First-principles data

With HSE06@PBE, we obtain for AgGaSeTe(0 1 0) surface (Cc, #9) (d_slab = 4.3 Å) a calculated bandgap of 2.86 eV.
With r²SCAN+D4, we obtain for a (1 1 0)-oriented surface of magnesium oxide (MgO) (F-43m, #216) (d_slab = 8.2 Å) a calculated bandgap of 3.33 eV. Experimentally, bulk MgO (rock-salt, Fm-3m) has a band gap of 7.8 eV (approximate).
With HSE06, we obtain for rhombohedral SbI3 a calculated bandgap of 2.56 eV. In the lab, SbI3 (R-3) shows a band gap of 2.3 eV.
With r2SCAN, we obtain for zinc-blende ScN(1 1 0) surface (d_slab = 6.8 Å) a calculated bandgap of 1.89 eV. In the lab, bulk ScN (Fm-3m) shows a band gap of 0.9 eV.
Calculations on the (11-20) surface of Sn3SSeTe (P3m1) (6.4 Å film) with HSE06 yield a calculated bandgap of 0.79 eV.
With HSE06@PBE, we obtain for a (0 1 0)-oriented surface of tantalum oxide (Ta2O5) (Cmmm, #65) (d_slab = 6.5 Å) a calculated bandgap of 3.79 eV. In experiments on bulk Ta2O5 (phase not stated), the band gap is 4.0 eV.
With HSE06@PBE, we obtain for a (1 0 0)-oriented surface of gallium niobium oxide (GaNbO4) (C2/m, #12) (d_slab = 17.9 Å) a calculated bandgap of 5.37 eV.
Calculations on Te2GeO6(0 1 0) surface (P2_1/c, #14) (d_slab = 13.8 Å) with HSE06 yield a calculated bandgap of 3.88 eV.
With PBE, we obtain for intermetallic AgNiSn2 (P-3m1, #164) a calculated bandgap of 0.00 eV.
Calculations on B2GaAl2P5 (R3m, #160) with HSE06 yield a calculated bandgap of 1.37 eV.
With PBE0@PBE, we obtain for β-GaN(1 1 0) surface (d_slab = 7.9 Å) a calculated bandgap of 3.58 eV. As measured, bulk GaN (cubic, F-43m) has a band gap of 3.3 eV.
Calculations on cobalt nickel silicide (Co3Ni2Si10) (C2/m, #12) with LDA yield a calculated bandgap of 0.00 eV.
With PBEsol, we obtain for the (010) surface of Ga2Al3 (Immm) (10.3 Å film) a calculated bandgap of 0.00 eV.
Calculations on orthorhombic SrZrO3(0 0 1) surface (Pnma, #62) (d_slab = 8.6 Å) with PBEsol yield a calculated bandgap of 3.55 eV.
With HSE06, we obtain for a (11-20)-oriented surface of magnesium zinc oxide (MgZnO2) (R3m, #160) (d_slab = 9.7 Å) a calculated bandgap of 3.54 eV. When MgZnO2 (alloy, P63mc) is measured, the band gap is 4.5 eV (film).
With HSE06@PBE, we obtain for a (0 1 0)-oriented surface of indium oxide (In2O3) (Pbcn, #60) (d_slab = 8.4 Å) a calculated bandgap of 1.52 eV. As measured, bulk In2O3 (bixbyite) has an optical gap of 3.7 eV (onset of strong direct absorption, not the fundamental gap, optical absorption).